In experiments on AlSb (F-43m), the highest zone-centre phonon is 319 cm⁻¹ (infrared reststrahlen reflectivity). DFT (PBEsol) predicts that AlSb (aluminum antimonide) in F-43m, no. 216 (remark: without LO-TO splitting) has a highest optical phonon frequency at Γ of 311 cm⁻¹.
PET-OMAD-S (machine-learned potential) gives ZnAl4 in Ccce, no. 68 (remark: without LO-TO splitting) a highest optical phonon frequency at Γ of 322 cm⁻¹.